Q: What does HSE06 on r²SCAN geometries give for an O atom (bonded to 3 Ga; to 4 Ga without the defect; 3.76 Å from the defect) at an O vacancy (charge 0; the missing O was bonded to 3 Ga; nearest metals Ga at 1.7 Å, Ga at 1.9 Å, Ga at 3.1 Å, Ga at 3.2 Å and Ga at 3.7 Å) in a-Ga₂O₃ (remark: such values missed their lab check; a learned potential made the glass; includes a lasting rearrangement of the glass)?
A: The NQCC C_Q for ¹⁷O is 3.90 MHz.

Q: What does harmonic transition-state theory on RPBE//rev-vdW-DF2 give for CH₃CC(a) → CH₃C(a) + C(a) on RuSi(110) (CsCl prototype, Ru/Si termination) (remark: a much lower path may exist)?
A: The log10(k_1/s⁻¹), forward step, T = 200 °C is -6.5, the log10(k_1/s⁻¹), forward step, T = 300 °C is -3.2, the log10(k_1/s⁻¹), forward step, T = 400 °C is -0.9 and the common logarithm of the rate constant of the back reaction in s⁻¹ per site, at 300 °C and unit coverages is 4.9.

Q: What does DFT (r2SCAN) give for interstitial O near the interface of amorphous HfO2 on amorphous SiO2 (1.8 Å into the amorphous HfO2 from interface 2, bonded to 4 Hf at charge +2, bonded to 2 Hf + 1 Si at charge -2) (remark: one site in one model; includes a wider rearrangement of the stack; the defect moves or rebonds away from this site; not converged with the cell's size; its depth differs with its charge; the same calculation in HSE06 missed its lab check)?
A: The defect level (0/-2) above E_V of a-HfO₂ is 0.80 eV.

Task: estimate the HSE06 (relaxed in HSE06) result for O at an interstitial site in amorphous In-Ga-Zn oxide (In:Ga:Zn = 2:1:2 at. ratio) (at a site where it rests at charge 0 as a peroxide ion, with O bonded to Ga at 2.12 Å, In at 2.23 Å, and O bonded to Ga at 1.94 Å, Zn at 1.97 Å, Fermi level at the conduction band minimum, against ½O2) (remark: a learned potential made the glass; not checked against measurements, and a related check on crystals missed; one site in one model; the glass itself moved as HSE06 relaxed it).
Answer: E_form, charge state 0 1.06 eV, E_form, charge state -1 0.77 eV and E_form, charge state -2 -0.35 eV

Task: estimate the r²SCAN+rVV10 result for an unsupported 5-cation-layer ZrO₂ (101) slab cleaved from the monoclinic P21/c phase (bare) (remark: this method missed its lab check).
Answer: percentage change from bulk in the separation of cation layers 1 and 2 (labelled from the surface inwards, mean of upper and lower faces) -27.4 % and percentage change from bulk in the separation of cation layers 2 and 3 (labelled from the surface inwards, mean of upper and lower faces) 16.4 %

Task: estimate the r²SCAN-D4//ωB97X-D3(BJ) result for the gas-phase dissociative ionization e⁻ + VO(OiPr) → V(OiPr)⁺ + O + 2 e⁻ (remark: not checked against measurements).
Answer: thermochemical threshold E_th(0 K) 12.80 eV

Task: estimate the DFT (r2SCAN) result for Heusler LiRhGa₂.
Answer: lattice parameter a 6.0073 angstrom
In the lab, LiRhGa2 (Fm-3m) shows a = 6 Å (single crystal, 295 K, single-crystal X-ray diffraction).

Task: estimate the DFT (r2SCAN) result for GaN (wurtzite), Sb content 33.3% of cation sites (stress-free, one quasi-random Ga32Sb16N48 cell) (remark: not checked against measurements).
Answer: √(C_33^D/ρ) 5.33 km s⁻¹

Q: What does ωB97X-D3(BJ) give for gaseous AlMe2(OH2)⁺ (singlet, cation of: aquadimethylaluminium)?
A: The Hirshfeld atomic charge of Al is 0.75 e, the net Hirshfeld charge of each methyl (CH3) ligand is -0.07 e and the Hirshfeld charge on the aqua ligand is 0.40 e.

Task: estimate the DFT (r2SCAN) result for MoSi2 in I4/mmm (C11b structure, under a constant hydrostatic pressure of 8 GPa, in tension along [001], other stresses relaxed, stress and strain counted from the hydrostatic state) (remark: past the first instability in r2SCAN).
Answer: lowest phonon frequency at 12.5% tensile strain (small-supercell wavevectors, translational modes excluded, negative if imaginary) -3.29 THz, lowest phonon frequency at 15% tensile strain (small-supercell wavevectors, translational modes excluded, negative if imaginary) -4.53 THz and lowest phonon frequency at 17.5% tensile strain (small-supercell wavevectors, translational modes excluded, negative if imaginary) -5.31 THz

Q: What does r²SCAN+rVV10 give for the band of the bend of SiH bonded to three Si (2 modes per cell) at the reacting site after the step SiH2CH3* → SiH* + CH4(g) (at two bonded surface atoms (Si-SiH2CH3 and Si-H)) on otherwise H-passivated (110) surface of Si (1.3 nm² cell) (remark: the product may have lower forms)?
A: The harmonic vibrational frequency of the band's lowest mode is 618 1/cm and the harmonic wave number of the uppermost mode in the band is 638 1/cm.

Q: What does rev-vdW-DF2 give for the reaction Al(C2H5)2(Cp)* → Al(C2H5)2* + (Cp)* on Al/Ir-terminated IrAl(110) (remark: this method puts whole depositions too far uphill)?
A: The reaction energy E_rxn, non-interacting separate adsorbates is 0.23 eV.

Task: estimate the DFT (r2SCAN) result for trivalent Si center back-bonded to two N atoms and one O atom near the Si(001)/Si₄O₅N₂ interface (4.1 Å into the amorphous Si4O5N2 from interface 1, total charge 0, reaction: Si• + HCl → Si-Cl + H) (remark: one path at one site in one model; the released atom ends up bonded, not free; a doubtful saddle; no saddle lies above both ends; only H's modes are counted; not checked against measurements).
Answer: change in forward barrier height due to zero-point energy, for hydrogen 0.000 eV, zero-point energy correction to the forward activation energy, with deuterium 0.000 eV, ZPE correction to the reverse activation energy (H) -0.047 eV, ZPE(transition state) − ZPE(final state) for deuterium -0.033 eV, reaction ZPE change, products minus reactants, with ¹H 0.047 eV and zero-point vibrational energy (ZPVE) correction to the energy of reaction, deuterium case 0.033 eV

Q: What does DFT (LDA) give for a stack of α-In2Se3 (fourfold side down), α-In2Se3 (fourfold side up) and α-In2Se3 (fourfold side down) (bottom to top) in AbBcA CbAaC BcCaB stacking (sites lettered from the bottom, anions in capitals) (remark: not checked against measurements)?
A: The lattice constant (fixed at the monolayer value) is 3.982 angstrom, the electrostatic potential step Δφ across the slab (vacuum above minus below) is -1295.1 mV and the P_2D (out of plane, positive upward) is -11.467 pC/m.

Q: What does r²SCAN+rVV10 on rescaled rev-vdW-DF2 geometries give for Al in place of one Sc atom 4.9 Å below the Al/Sc-terminated Al3Sc(111) surface (remark: the same calculation in rev-vdW-DF2 missed its lab check on pure metals)?
A: The energy to replace one scandium atom with aluminum using the elemental solids as reservoirs is 2.80 eV.

Task: estimate the transition-state theory on r²SCAN+rVV10 result for the reaction Hf-O-H* + SiCl4 → Hf-O-SiCl3* + HCl (next cycle's ligand exchange; following O-H* + HfCl4 → O-HfCl3* + HCl and then O-HfCl3* + H2O → O-HfCl2(OH)* + HCl and then O-HfCl2(OH)* + H2O → O-HfCl(OH)2* + HCl and then O-HfCl(OH)2* + H2O → O-Hf(OH)3* + HCl; the grafted Hf is bonded to one O and one OH of the surface) on alpha-cristobalite SiO₂ (101) surface, single silanol coverage 4.9 /nm² (1.63 nm² cell) (remark: this method missed its lab check on barriers).
Answer: log rate (base 10, s⁻¹ per free site) with the gas at 1 Torr as the initial state, at 100 °C 2.6, log rate (base 10, s⁻¹ per free site) with the gas at 1 Torr as the initial state, at 200 °C 2.2, log rate (base 10, s⁻¹ per free site) with the gas at 1 Torr as the initial state, at 300 °C 2.0, log rate (base 10, s⁻¹ per free site) with the gas at 1 Torr as the initial state, at 400 °C 1.9, log10 of the rate constant in s⁻¹ from an intermediate at 100 °C 0.1 and log10 of the rate constant in s⁻¹ from an intermediate at 200 °C 2.7

Q: What does r²SCAN+rVV10 give for the reaction WCl5 → WCl4* + Cl* at a full inhibitor layer of acetylacetone (enol) (bound by Hacac → C5H7O2* + ½ H2; 3.4 per nm²) on pristine (100) surface of TiN (1.78 nm² cell)?
A: The Bader charge of the reacting Ti atom at the transition state is 1.95 e, the Bader charge of the reacting W atom at the transition state is 1.98 e and the Bader charge of the reacting Cl atom at the transition state is -0.66 e.

Task: estimate the DFT (r2SCAN) result for the 11 non-hydroxyl O atoms (those within 4 Å of the defect) at interstitial H (charge -1; as a hydroxyl; nearest metals Ga at 2.5 Å, Ga at 2.6 Å, In at 2.8 Å, Ga at 3.1 Å and Ga at 3.1 Å) in a-InGaZnO (In:Ga:Zn = 2:1:1) (remark: not checked against measurements; a learned potential made the glass; it may ionize in a larger cell; metals trap two of the electrons, and in HSE06 such forms are almost never as stable as charge +1; includes a lasting rearrangement of the glass; without the cell's charged background, about 0.2 eV higher per unit of positive charge).
Answer: site-averaged initial-state O 1s CLBE shift relative to the same sites without the defect -0.09 eV

Q: What does LAK on r²SCAN geometries give for an O atom (bonded to 2 In and 1 Zn; 3.16 Å from the defect) at interstitial H (charge -1; as H on metal; nearest metals Zn at 1.7 Å, In at 1.8 Å, Ga at 3.0 Å, Zn at 3.0 Å and Ga at 3.5 Å) in a-InGaZnO₄ obtained at a quenching rate of 270 K ps⁻¹ (remark: such values missed their lab check; a learned potential made the glass; usually not the lowest form at this charge)?
A: The NQCC C_Q for ¹⁷O is 5.14 MHz.

Q: What does CCSD(T)//ωB97X-D3(BJ) give for e + AlH(AsH₃) → H + Al(AsH₃)+ + 2e (dissociative ionization, gas phase) (remark: not checked against measurements; the neutral has a lower form)?
A: The thermochemical threshold E_th(0 K) is 8.45 eV.

Q: What does LAK + Boltzmann transport with a constant mean free path give for C15 CaPd₂ (r2SCAN structure) (remark: not checked against measurements)?
A: The relative resistivity change in a transverse magnetic field (orbital effect, averaged over three axes, B times mean free path of 100 T nm) is 2.2 %, the relative resistivity change in a transverse magnetic field (orbital effect, averaged over three axes, B times mean free path of 1000 T nm) is 70 %, the orbital contribution to the longitudinal magnetoresistance at Bλ = 100 T nm, averaged over x, y and z is 1.2 % and the orbital contribution to the longitudinal magnetoresistance at Bλ = 1000 T nm, averaged over x, y and z is 25 %.

Q: What does PBEsol ΔSCF on r²SCAN+rVV10 geometries give for an N atom (bonded to O, and to Ru of the surface) of intact adsorbed NO on bare, unpassivated (110) RuAl (coverage 1.00 per nm²) (remark: not checked against measurements; at best metastable, as a reacted form is lower)?
A: The N 1s binding energy shift relative to N bonded to 3 H in gas-phase NH₃, with the work function of the adsorbate-free surface added is -0.28 eV.

Q: What does r²SCAN-D4//ωB97X-D3(BJ) give for the gas-phase dissociation SiEt(OMe) → Si(OMe) + C2H5 (remark: not checked against measurements)?
A: The BDE at 0 K is 2.69 eV.

Q: What does HSE06 ΔSCF on r²SCAN+rVV10 geometries give for a C atom (in C10H24MoN3; bonded to 3 H and C; 2.3 Å above the adsorbate-free surface's top heavy atom; one of 3 alike) of the adsorbed product of the step O-H* + Mo(NtBu)2(NMe2)2 → O-Mo(NtBu)2(NMe2)* + HNMe2 on hydroxylated m-HfO₂(1̄11) slab with 2.3 singly coordinated and 2.3 bridge-bonded OH groups per nm² of surface (coverage 0.76 per nm²) (remark: not checked against measurements; the product may have lower forms)?
A: The core-level C 1s binding-energy shift (relative to C bonded to 3 H and C in gaseous Mo(NtBu)2(NMe2)2) is -0.45 eV.

Q: What does DFT (r2SCAN) give for an As dopant on a P site in B3 AlP (neutral)?
A: The off-center displacement of As is 0.00 angstrom.

Task: estimate the DFT (r2SCAN) result for substitutional Al on the Cu sublattice at the Σ5 (310)/[001] STGB in θ-CuAl₂ (most stable site, one antisite atom per 0.91 nm²).
Answer: r_min(Al-Cu), measured from the antisite atom 2.32 angstrom, distance from the Al antisite atom to the nearest other Al atom 2.55 angstrom, net Bader charge of the antisite Al 0.65 e and Voronoi atomic volume of the antisite Al atom 14.0 Å^3

Task: estimate the transition-state theory on r²SCAN+rVV10 result for trichloro(cyclopentadienyl)hafnium adsorbed on a full inhibitor layer of aniline (bound by aniline → C6H6N* + ½ H2; 1.9 per nm²) on clean Ru(0001) (1.57 nm² cell) (remark: not checked against measurements; with estimated vibrations).
Answer: Arrhenius parameter E_a of molecular desorption at 250 °C 2.52 eV, log10 of the pre-exponential factor for molecular desorption in s⁻¹ at 250 °C 19.1, log10 of the rate constant for non-dissociative desorption in s⁻¹ at 150 °C -10.9, log10 of the rate constant for non-dissociative desorption in s⁻¹ at 250 °C -5.2 and log10 of the rate constant for non-dissociative desorption in s⁻¹ at 350 °C -1.3

Task: estimate the r²SCAN ΔSCF on r²SCAN+rVV10 geometries result for a surface Rh atom (bonded to 9 Rh, and to C and Al of the adsorbate; 0.2 Å above the adsorbate-free surface's top heavy atom) beside reacted AlHMe2 (split into C2H6Al (on Rh) and H (on Rh)) on clean Rh(111) (coverage 1.01 per nm²) (remark: its lab check passed, but had no case like this; other products may be lower).
Answer: Rh 3d5/2 core-level binding energy relative to E_F (calibrated against one experimental peak) 307.22 eV, Rh 3d5/2 core-level shift with respect to the substrate line 0.00 eV, initial-state Rh 3d5/2 chemical shift referenced to the substrate signal -0.31 eV and screening component of the substrate-referenced rhodium 3d5/2 binding-energy shift 0.31 eV

Q: What does PBE0-D3(BJ)//ωB97X-D3(BJ) give for gaseous GaHI (name: hydridoiodogallium) (remark: not checked against measurements)?
A: The vertical ionization energy is 8.13 eV, the adiabatic ionization energy (AIE) is 7.22 eV and the adiabatic electron affinity EA_ad is 2.10 eV.

Q: What does hybrid DFT (HSE06) give for a Mn dopant on a Si site in β-Si₃N₄ in P6₃/m (in its lowest form at each charge) (remark: the supercell may bias an open shell's anisotropy; not checked against measurements)?
A: The thermodynamic transition level ε(0/-1) relative to the valence band maximum at a hydrostatic volumetric strain of -1.5% is 1.601 eV, the thermodynamic transition level ε(0/-1) relative to the valence band maximum at a hydrostatic volumetric strain of +1.5% is 1.441 eV, the ε(0/-1) − E_VBM at -2% biaxial (001) strain is 1.790 eV, the (0/-1) charge transition level above the VBM at -1% strain under uniaxial stress along [100], most favorable defect orientation is 1.508 eV and the (0/-1) charge transition level above the VBM at +1% strain under uniaxial stress along [100], most favorable defect orientation is 1.456 eV.

Task: estimate the a collision-limit estimate on PBE0-D3(BJ) result for the gas-phase reaction Ta(NtBu)(OH)3 → Ta(NtBu)(OH)2 + OH (remark: not checked against measurements).
Answer: log10 of the upper limit to the high-pressure-limit rate constant (s⁻¹) at 200 °C -36.5, log10 of the upper limit to the high-pressure-limit rate constant (s⁻¹) at 300 °C -26.8 and log10 of the upper limit to the high-pressure-limit rate constant (s⁻¹) at 400 °C -19.9

Task: estimate the PW6B95-D3(BJ)//ωB97X-D3(BJ) result for the gas-phase ligand exchange Pt(MeCp)(CH3)3 + SiH2Cl2 → PtH(MeCp)(CH3)2 + SiHCl2CH3 (remark: not checked against measurements; part of the path wasn't followed, so the barrier may be higher).
Answer: enthalpy of activation at 298 K (singlet pathway, from separated reactants) 144.9 kJ mol⁻¹